Q: What does PBEsol give for InGaAlAs3 (Imm2) (remark: without LO-TO splitting)?
A: The maximum zone-center phonon frequency (no LO-TO splitting) is 357 cm⁻¹.

Q: What does PET-MAD-S 1.6 (machine-learned potential) give for CaV2O6 (C2/m)?
A: The mean atomic volume is 14 Å³ per atom.

Q: What does HSE06 give for Ti4Pt4Sn3Si (Pmm2)?
A: The computed VBM–CBM gap is 1.4 eV.

Q: What does r2SCAN give for B1 GaP?
A: The mean atomic volume is 17 Å³ per atom.
As measured, GaP (F-43m) has a volume of 20.24 Å³/atom (diffraction).